First-principles data

formula  space group  system  theory  remark  formation energy [eV/atom]  expt.
InBiS  C2/m  -  r2SCAN+D3(BJ)  -  -0.46  -
NiZn₂O₃  P3̄m1  -  DFT (PBEsol)  -  -1.12  -
InIrY  C2/m  -  DFT (PBEsol)  -  -0.57  -
Sn₂NiAg₅  R3m  -  PET-OMat-S (machine-learned potential)  -  0.03  -
Nb4W2CoCu  R-3m  -  HSE06 hybrid DFT  -  0.04  -
NbNi5  C2/m  -  RPA@r2SCAN  -  -0.15  -
Ga₃RhCa₄  Pmm2  -  r2SCAN-L  doubtful: it includes the strain energy of another functional's geometry  -0.53  -
Mg₂GeSiO₆  Cc  -  r2SCAN meta-GGA  -  -2.74  -
SnZrHf₂O₈  P4̄2m  -  TPSS  -  -3.09  -
Pt₂SrBaGe₆  Amm2  -  TM  doubtful: it includes the strain energy of another functional's geometry  -0.67  -
Pb₂Sn₄S₃Te₃  P2/m  -  SevenNet-l3i5 (machine-learned potential)  -  -0.33  -
Ni₂Au₃Sr  P6/mmm  -  DFT (PBEsol)  -  -0.27  -
In₅IrHf  P4/mmm  -  MS-PBEl  doubtful: it includes the strain energy of another functional's geometry  -0.16  -
Na2H4InO4F  P4/nmm  -  DFT-LDA  doubtful: it includes the strain energy of another functional's geometry  -1.65  -
YRhH6  R-3m  -  WC  -  -0.45  -
PbCs₃Sb₃  Cm  -  r2SCAN meta-GGA  -  -0.51  -
Au₇Fe  I4/mmm  -  DFT (PBEsol)  -  0.11  -
TaNiSr₂O₆  Fm3̄m  moments aligned ferromagnetically  DFT (PBEsol)  -  -2.55  -
RbScGaF7  Imma  -  SCAN  doubtful: it includes the strain energy of another functional's geometry  -3.47  -
SrCaSn4  P2/m  -  WC  -  -0.55  -
AlCuNi₂  P4/mmm  -  DFT (PBEsol)  -  -0.42  AlCuNi2 (alloy, Pm-3m): formation enthalpy -155.6 kJ/mol (high-temperature direct reaction calorimetry)
Ca₄Se₃  R3̄m  -  optB86b-vdW  doubtful: it includes the strain energy of another functional's geometry  -1.77  -
Ta₂LuYO₈  I4̄  -  DFT (PBEsol)  -  -3.32  -
V₂PdSe₆  C2/m  -  rev-vdW-DF2  -  -0.55  -
CrPt3Se8  C2/m  -  rSCAN  doubtful: it includes the strain energy of another functional's geometry  -0.48  -
Ti3Rh4Ni  P4/mmm  -  revTPSS  doubtful: it includes the strain energy of another functional's geometry  -0.62  -
CuPdV₃  I4mm  -  DFT-LDA  doubtful: it includes the strain energy of another functional's geometry  -0.10  -
BiIn₅Au₂Ni₂  P3m1  -  r2SCAN+rVV10  -  -0.08  -
pyrite-type SiO₂  Pa3̄  -  MACE-MPA-0 (machine-learned potential)  -  -2.41  SiO2 (P3121): formation enthalpy -910.9 kJ/mol (298 K, Kubaschewski thermochemical tables)
Mo₂TiZrSi₂  Pmn2₁  -  r2SCAN meta-GGA  -  -0.70  -
HgScAu  P-62m  -  HSE06 hybrid DFT  -  -0.59  -
MoReSe₄  Cmmm  -  r2SCAN+rVV10  doubtful: it includes the strain energy of another functional's geometry  -0.13  -